First-principles data

Task: estimate the DFT-r2SCAN result for BaNi5Ge3 [Cmcm].
Answer: mass density 7.71 g/cm³, energy relative to the most stable decomposition products 3 meV/atom, cohesive energy (E_coh) 4.50 eV per atom and electronic density of states at the Fermi level N(E_F) 0.50 per eV per atom

Q: What does DFT-r2SCAN give for NaPaN2 [I41/amd] (spin-paired calculation)?
A: The E_f is -1.42 eV per atom.

Q: What does DFT-r2SCAN give for KNO2 [Cm]?
A: The total magnetic moment per atom is 0.00 μ_B/atom.

Q: What does DFT-r2SCAN give for LaTiGe [P4/nmm]?
A: The volume per atom is 23.9 A^3/atom.

Task: estimate the DFT-r2SCAN result for Ti2MnCu [P4/nmm].
Answer: E_f -0.13 eV per atom

Task: estimate the DFT-PBE result for Na4CoO3 [Cc].
Answer: site magnetic moment (max.) 2.16 μ_B, μ_0M 0.00 T and energy change from FM to the most stable non-FM ordering -4 meV per magnetic atom

Task: estimate the DFT-r2SCAN result for cubic LaTiO3.
Answer: volume per atom 12.2 A^3/atom
Experimentally, it has a volume of 12.05 Å³/atom (diffraction).

Q: What does r2SCAN0 give for matlockite-type SrClF [P4/nmm]?
A: The calculated energy band gap is 8.45 eV.

Task: estimate the r2SCAN0 result for K3BF6 [I4/m].
Answer: calculated energy band gap 10.19 eV

Task: estimate the r2SCAN+U result for ZnFe2CrO6 [R3].
Answer: mass density 5.42 g/cm³ and energy relative to the most stable decomposition products 91 meV/atom

Task: estimate the r2SCAN+rVV10 result for SrBiCuTe3 [Cmcm].
Answer: E_f -0.75 eV per atom

Task: estimate the DFT-r2SCAN result for Co9H [P-3m1].
Answer: site magnetic moment (max.) 1.94 μ_B, μ_0M 1.88 T, magnitude of the spin polarization at the Fermi level 64 % and energy change from FM to the most stable non-FM ordering 125 meV per magnetic atom

Q: What does DFT-PBE give for ScRh2Si [Pnma]?
A: The total magnetic moment per atom is 0.00 μ_B/atom.

Q: What does DFT-HSE06 give for Ba2SiTe4 [P21/m]?
A: The calculated smallest direct gap is 1.23 eV.

Task: estimate the DFT-r2SCAN result for RhVO4 [Cm].
Answer: mass density 5.94 g/cm³, energy relative to the most stable decomposition products 23 meV/atom and cohesive energy (E_coh) 5.41 eV per atom

Task: estimate the DFT-PBE result for CdAl2S4 [R3m].
Answer: total magnetic moment per atom 0.00 μ_B/atom

Q: What does DFT-r2SCAN give for NaPdAu [Imma]?
A: The total magnetic moment per atom is 0.00 μ_B/atom.

Task: estimate the DFT-r2SCAN result for CsAuF4 [I4/mcm].
Answer: total magnetic moment per atom 0.00 μ_B/atom

Task: estimate the DD-r2SCANH with spin-orbit coupling result for PbICl [Pnma].
Answer: calculated energy band gap 3.14 eV

Task: estimate the DFT-r2SCAN result for ScNi2H6 [P63/mcm] (no spin).
Answer: calculated energy band gap 0.00 eV

Q: What does DFT-r2SCAN give for ThCo3Cu2 [Amm2]?
A: The volume per atom is 14.6 A^3/atom.

Task: estimate the r2SCAN+rVV10 result for Na3YBr6 [P21/c].
Answer: volume per atom 28.7 A^3/atom

Task: estimate the DFT-r2SCAN result for UTcB4 [Cmmm].
Answer: negative of the reaction energy with ice 1.70 eV per molecule

Task: estimate the r2SCAN+rVV10 result for CsHgBr3 [P63/mmc].
Answer: volume per atom 34.3 A^3/atom
Measurements on CsHgBr3 (P32) find a volume of 37.04 Å³/atom (296 K, diffraction).